DFT results

Crystal & Symmetry & System & measured & Method & Calculated VBM–CBM gap [eV] \\
\hline
rock-salt CdS & Fm-3m & - & CdS (greenockite, P63mc): band gap 2.4 eV & DFT-r2SCAN & 0.75 \\
Mo2S3Se & P-3m1 & +3% biaxial strain in the (0001) plane, other dimensions held & Mo2S3Se (alloy, P63/mmc): optical gap 1.79 eV (1 layer, photoluminescence) & HSE06@PBE & 0.95 \\
AlBN2 & C2/m & - & - & DFT (LDA) & 3.12 \\
WHfCN & R3m & 10 GPa & - & DFT-r2SCAN & 0.00 \\
Pt3FeSi4 & R3 & - & - & TPSS & 0.00 \\
indium monoselenide & Pnnm & constrained to the InS lattice & unstrained InSe (phase not stated): band gap 1.3 eV (300 K) & HSE06@PBE & 1.40 \\
hexagonal lithium zinc antimonide & - & - & - & PBE+D3 & 0.46 \\
Al2Ga2InScN6 & Cm & - & - & HSEsol & 3.18 \\